First-principles data

AgCoNiO4 (#33), temperature: 300 / HSE06 / lattice thermal cond. κ_latt ∥ c (T = 300 K, HSE06, Boltzmann eq.) 8.23 W m-1 K-1
Rh2GeSiTe2 (P21) / HSEsol / calculated VBM–CBM gap 0.88 eV
ScSi2Te6Tl3 (#163), temperature: 600, bands: hse06, carriers: electrons, doping: 19 / AMSET without the carriers' screening of phonons (r2SCAN's bands fitted to HSE06's, with spin-orbit coupling) / Seebeck coefficient calculated with AMSET at 600 K and an electron concentration of 10¹⁹ cm⁻³ -303 μV/K / AMSET-calculated power factor (PF) at 600 K, maximised over electron concentration 7.8 μW/(cm K²) / AMSET-calculated best-axis power factor (PF) at 600 K, maximized over electron concentration 8.4 μW/(cm K²) / thermoelectric power factor (PF) anisotropy ratio, best/worst axis, with electron doping optimised for the best axis (AMSET, T = 600 K) 1.3 / peak n-type ZT at 600 K with an assumed lattice thermal conductivity 0.37
MnP-type nickel monosilicide (#62) / r2SCAN / atomic volume 11.9 Å³/atom; vs observed: volume 12.10 Å³/atom (diffraction)
PdPt3Se4 (#84) / r2SCAN / crystal density 10.55 g/cm³ / E_hull (compound itself excluded from the hull) 15 meV/atom / cohesive energy of the solid 4.29 eV/atom
Rb2GeBr6 (Fm-3m), (110) surface / r2SCAN+rVV10 / surface formation energy 0.21 J/m2
Ag2AsK (#141) / HSE06+D3 / calculated VBM–CBM gap 0.78 eV
Cu3ScGa2O6 (P-3m1) / r2SCAN+U / formation energy from the elements -1.93 eV/atom
AsCs3Te3 (#198), temperature: 300 / Boltzmann equation in PET-MAD, on a structure that the potential relaxed and DFT didn't / mean frequency-normalised phonon linewidth at room temperature from MLIP-based Boltzmann transport 10.37 %
Mg5Te4Se (P3m1) / r2SCAN+rVV10 / formation energy from the elements -1.10 eV/atom
HLiNd2O3 (#71) / r2SCAN (remark: 4f moments left out) / net magnetization 0.00 Bohr magnetons per atom
PaTe5 (Cmcm) / vdW-DF-cx / formation energy from the elements -0.42 eV/atom